With r2SCAN, we obtain for a neutral O vacancy (V_{O}) (site 2 of 8) in HfZrTi2O8 (Cm) (36-atom supercell, elemental reference states) a formation energy E_f of 5.97 eV.
Experimentally, AlAs (F-43m) has a formation enthalpy of -27.8 kcal/mol (298 K). With PET-OMat-S (machine-learned potential), we obtain for wurtzite AlAs (P63mc) a heat of formation of -0.48 eV per atom.
Calculations on Te incorporated on the Br sublattice (Te_{Br}) (next to 1 Cr and 2 Cu) in CuCrBr4 (P2/m) (1/16 substitution) with vdW-DF-cx yield an electronic density of states near the Fermi level (within about 0.4 eV) of 0.545 states/eV per atom, a DOS spin polarization near EF of 59.15 %, a total magnetic moment per cell of 11.01 Bohr magnetons and a largest atomic spin magnetic moment of 3.143 Bohr magnetons.
Calculations on the (11-20) surface of Cd3S2Se (P3m1) (4.3 Å film) with LDA yield an electron affinity of 4.12 eV.
With PBEsol, we obtain for Si4Ge3C (P-43m) an electronic density of states near the Fermi level (within about 0.4 eV) of 0.108 states/eV per atom, a G_VRH of 63.09 GPa, a modulus of elasticity (Hill average) of 156.5 GPa, an enthalpy of mixing ΔH_mix from the F-43m end members SiGe and SiC of 259.5 meV/atom, a Poisson's ratio from the Hill-averaged bulk and shear moduli of 0.240 and a Vickers hardness (empirical model) of 9.527 GPa.
Calculations on CsRb3Au7Sn2 (R3m) with PBE+D3(BJ) yield an electronic density of states near the Fermi level (within about 0.4 eV) of 0.253 states/eV per atom.
With PBEsol, we obtain for GaAlO3(11-20) (R3c) (d_slab = 9.8 Å) an electron affinity of 4.79 eV.
Calculations on a sheet of WMo2S3Se3 (Cm) (2 layers) with HSE06@PBE (remark: doubtful) yield an electron affinity of 3.82 eV.
With PBEsol, we obtain for Ir4Ni3PdGe3Si5 (Pm) an average volume per atom of 13.9 Å3/atom.
Calculations on a (11-20) thin film of InGaN2 (roughly 8 angstroms thick, using the ordered phase's crystallographic axes) with PBE yield an electron affinity of 4.49 eV.
Calculations on the (010) surface of MoP2 (Cmc21) (11.2 Å film) with PBEsol yield a surface energy σ of 1.57 J m⁻².
With PBE+D3(BJ), we obtain for a free-standing 2D crystal of BiIn2SbTe6 (Cm) (thickness of 2 layers) (remark: doubtful) a work function φ of 5.05 eV.
Experiment gives bulk GaN (hexagonal, P63mc) a band gap of 3.44 eV (298 K). Calculations on the (10-10) surface of wurtzite GaN (P63mc) (5.5 Å film) with PBE+D4 yield a calculated bandgap of 1.94 eV.
Calculations on Pd5Pt3 (I4/mmm) with LDA yield a calculated bandgap of 0.00 eV.
With HSE06@PBE, we obtain for InGaAlAs3(1 0 0) (Imm2) (d_slab = 8.2 Å) a calculated bandgap of 1.59 eV.
With LDA, we obtain for TiNbCu2 (P2/m) a calculated bandgap of 0.00 eV.
Calculations on the (110) surface of InLiO (P4/mmm) (8.3 Å film) with WC yield a calculated bandgap of 0.00 eV.
With PBEsol, we obtain for Hf3GeSi4O16 (P1) an average volume per atom of 17.4 Å3/atom.
In experiments on SnS2 (P-3m1), the ionisation energy is 6.44 eV (single crystal, 300 K, slight surface contamination, possible band bending, XPS). With r2SCAN+rVV10, we obtain for a free-standing 2D crystal of 4H-tin(IV) sulfide (1 monolayer) a VBM depth below vacuum of 7.07 eV.
Calculations on a sheet of MgZnCl4 (C2/m) (1 layer) with PBE+D3(BJ) yield an electron affinity of 3.33 eV.
When LiBO2 (P21/c) is measured, the volume is 9.26 Å³/atom (diffraction). Calculations on LiBO2 (P21/c) with PBEsol yield an average volume per atom of 9.2 Å3/atom.
With LDA, we obtain for double perovskite strontium magnesium tungstate(1 0 0) (I4/m) (d_slab = 8.3 Å) (remark: doubtful: it includes the strain energy of another functional's geometry) a surface energy σ of 1.70 J m⁻².
With PBE, we obtain for TiNb3C2N2(11-20) (P-6m2) (d_slab = 4.6 Å) an electronic density of states near the Fermi level (within about 0.2 eV) of 0.824 states/eV per atom.
Calculations on a free-standing 2D crystal of WMoSeS2Te with PBEsol yield a mean nearest-neighbour (NN) spacing of 2.468 Å, a z_max − z_min of the atomic positions of 3.437 Å, an a-axis lattice constant of 3.264 Å, a b of 5.632 Å, an average bond length from S to its 3 closest atoms of 2.407 Å and an average bond length from Se to its 3 closest atoms of 2.516 Å.
With r2SCAN, we obtain for GeSi3(0 1 0) (Pmc2_1) (H-terminated 6.7 Å slab) a VBM depth below vacuum of 4.75 eV.
With PBE, we obtain for CuAgO (Cmme) an average volume per atom of 15.8 Å3/atom.
Experiment gives the (110) surface of GaP (F-43m) an ionisation energy of 5.98 eV (single crystal, (110) face, 1x1 surface). With PBE+D3, we obtain for gallium(III) phosphide(1 1 0) (d_slab = 11.5 Å) a VBM depth below vacuum of 5.31 eV.
With PBE, we obtain for a sheet of ZrSeTe (R3m) (2 layers) a VBM depth below vacuum of 5.48 eV.
With PBE, we obtain for M'-yttrium tantalate(0 1 0) (P2/c) (d_slab = 10.8 Å) an electron affinity of 3.48 eV.
With PBEsol, we obtain for WC-type niobium mononitride(11-20) (d_slab = 5.9 Å) a surface energy σ of 3.17 J m⁻².
Calculations on Ga3Al3P4Sb2 (Pmm2) with PBEsol yield an a-axis lattice constant of 4.009 Å, a b of 12.04 Å and a unit-cell parameter c of 5.669 Å.
Calculations on a free-standing 2D crystal of niobium diselenide (P6_3/mmc) (thickness of 4 layers) with PBE+D3(BJ) yield a mean nearest-neighbour (NN) spacing of 2.594 Å, a z_max − z_min of the atomic positions of 21.75 Å and an average spacing between neighboring layers of 6.121 Å.